Calculations on alpha-Ti with DFT (PBE) yield a density of states within about 0.2 eV of the Fermi level of 1.105 states/eV per atom, a mean Fermi velocity of 2.686 10⁵ m/s, a Drude plasma energy (mean over directions) of 3.794 eV, a Drude plasma energy (in the basal plane) of 3.762 eV, a Drude plasma energy (along c) of 3.857 eV and a resistivity times mean free path, ρλ (mean over directions) of 11.80 10⁻¹⁶ Ω m². In the lab, Ti (P63/mmc) shows a plasma energy of 2.52 eV (Drude fit by eye to infrared optical constants). With PBE0@PBE, we obtain for Li2HfMoO6 (space group C2) ((010) in-plane biaxial strain of -1.6%) a calculated band gap of 5.13 eV. Calculations on MgZnO2 (space group P-4m2) (+2.4% biaxial strain in the (001) plane, other dimensions held) with GW (G₀W₀@PBE) yield a calculated smallest direct gap of 3.347 eV. Experimentally, MgZnO2 (alloy, P63mc) has a band gap of 4.5 eV (film). Calculations on ordered Cd0.2Zn0.8O (space group Cm) with DFT (PBEsol) yield a volume of 12.6 Å³ per atom. Calculations on Ge7Si5 (space group Cm) (+3% shear strain between [001] and [010]) with mBJ yield a calculated smallest direct gap of 0.711 eV. Calculations on Ca2FeReO6 (space group P21/c) with DFT (r2SCAN) yield a magnetic moment of 0.30 μB per atom. In the lab, Ca2FeReO6 (P21/c) shows a saturation moment per atom of 0.24 μB (double perovskite). Calculations on Zr4Al3 (space group P6/mmm) with DFT (PBE) yield a volume of 19.7 Å³ per atom. With PET-OMAD-S (machine-learned potential), we obtain for osbornite (TiN) (-1.5% uniaxial deformation along [001]) an energy relative to the unstrained cell of 3.774 meV/atom and a uniaxial stress, positive in tension of -8.929 GPa. With DFT (PBE), we obtain for BiScN2 (space group C2/m) a hole mass (harmonic mean over directions) of 0.413 m_e. Calculations on TaCo6Ge6 (space group P6/mmm) with DFT (PBEsol) yield a density of states within about 0.4 eV of the Fermi level of 0.737 states/eV per atom. With DFT (r2SCAN), we obtain for ordered Hf0.5Ti0.5Ge0.5Si1.5 (space group C2) (+0.5% uniaxial deformation along [100]) a density of states within about 0.2 eV of the Fermi level of 0.320 states/eV per atom. With MACE-MPA-0 (machine-learned potential), we obtain for Ge5C7 (space group P3m1) (remark: without LO-TO splitting) a highest zone-center phonon of 1009 cm⁻¹. Calculations on 14H-SiC ((10-10) in-plane biaxial strain of +1.5%) with PET-OMat-S (machine-learned potential) yield a volume of 10.8 Å³ per atom. In experiments on unstrained SiC (P3m1), the volume is 10.35 Å³/atom (diffraction). Calculations on CoNiO2 (space group P2/m) ((100) in-plane biaxial strain of +0.8%) with DFT (PBE) yield a longest distance from Co to its first shell of neighbours of 2.144 Å and a strain normal to the (100) plane of -0.804 %. Calculations on CuAlI4 (space group P2/m) (at 1.5 GPa) with r2SCAN+D3(BJ) yield a calculated smallest direct gap of 0.970 eV. With HSE06@PBE, we obtain for AsGaY2N4 (space group Pm) a calculated band gap of 1.00 eV. With Stillinger-Weber (force field), we obtain for Zn6SSe4Te (space group P3m1) a volume of 23.4 Å³ per atom. Calculations on L12 ScPt3 (space group Pm-3m) with MACE-MPA-0 (machine-learned potential) (remark: without LO-TO splitting) yield a highest zone-center phonon of 213 cm⁻¹. Calculations on W3Ge2Si4 (space group Cm) (at 4 gigapascals) with DFT (r2SCAN) yield a longest distance from Si to its first shell of neighbours of 2.690 Å and a change in volume of -1.758 %. With vdW-DF-cx, we obtain for CdSn2SSe2 (space group P3m1) a volume of 24.8 Å³ per atom. Calculations on 2H-WSe2 (space group P63/mmc) ((0001) in-plane biaxial strain of -1%) with DFT-LDA yield a lowest optical phonon at the zone centre (negative if imaginary) of 25.50 cm⁻¹. With PET-OMat-S (machine-learned potential), we obtain for Cd6S4SeTe (space group P3m1) a bulk modulus of 48 GPa. With DFT (PBE), we obtain for ordered AlP0.5As0.5 (space group R3m) a volume of 22.2 Å³ per atom. With r2SCAN+rVV10, we obtain for GeS (space group P63mc) (remark: doubtful: it relaxed to a cell whose proportions differ from the given one's by over 8%) a volume of 23.3 Å³ per atom. In the lab, GeS (Pnma) shows a volume of 20.48 Å³/atom (diffraction). Calculations on ordered Ge0.125Si0.875 (space group Amm2) with GFN1-xTB (tight binding) (remark: doubtful: the gap is so narrow that the bands may be inverted) yield a hole mass (harmonic mean over directions) of 0.286 m_e. With DFT (PBE), we obtain for RuB2 (space group Pmmn) (remark: without LO-TO splitting) a highest zone-center phonon of 817 cm⁻¹. With DFT (PBE), we obtain for NiZrF6 (space group Fm-3m) a largest spin moment on one atom of 1.744 μB. With PET-OMat-S (machine-learned potential), we obtain for FeNi3B4 (space group Pm) a formation energy of -0.27 eV per atom. With HSE06@PBE, we obtain for Al7PAs6 (space group Imm2) ((001) in-plane biaxial strain of +1%, no out-of-plane cell relaxation) a calculated smallest direct gap of 2.160 eV. Calculations on Al2SbBi (space group R3m) with DFT (PBEsol) yield a volume of 30.5 Å³ per atom. With DFT (PBE), we obtain for GaBP2 (space group P-4m2) (at the lattice parameters of AlBP2) (remark: without LO-TO splitting) a highest zone-center phonon of 660 cm⁻¹. With PET-OMat-S (machine-learned potential), we obtain for TaNbP2 (space group Pmc21) a formation energy of -0.22 eV per atom.